Calculated properties

Zn2FeSi (Fm-3m) (on the lattice of Co2FeSi) was studied in r2SCAN, where its calculated band gap equals 0.00 eV. Within HSE06, a 2D slab of TiSnS4 is found to have a calculated band gap of 0.84 eV. monoclinic CaVAsO6 (Cm) (-1% (001) biaxial strain) was studied in mBJ, where its calculated band gap equals 3.11 eV. Within PBEsol, monoclinic Co2ZnO3 (C2/m) (ferromagnetic configuration) is found to have a calculated band gap of 0.00 eV. Within B3LYP, monoclinic CdSnO3 (Cm) is found to have a calculated band gap of 0.43 eV. In experiments on CdSnO3 (Pnma), the optical gap is 3.0 eV (at an unstated temperature). tetragonal Cu2GePAs (P4mm) was studied in WC, where its calculated band gap equals 0.00 eV. tetragonal ordered Ga0.75Al0.25 (I4/mmm) (P = 4 GPa) was studied in LDA, where its calculated band gap equals 0.00 eV. Within HSE06, tetragonal NaBiHf2O6 (P4mm) is found to have a calculated band gap of 4.11 eV. Within PBEsol+D3(BJ), a 2D slab of ordered InSe0.5S0.5 is found to have a calculated band gap of 1.51 eV. monoclinic SnPb7S2Se6 (Pm) was studied in rev-vdW-DF2, where its calculated band gap equals 0.18 eV. Within HSE06@PBE, rhombohedral LaYAl2O6 (R32) is found to have a calculated band gap of 6.69 eV. Within PBE0, BaSnTi2O6 (P4/mmm) is found to have a calculated band gap of 3.19 eV.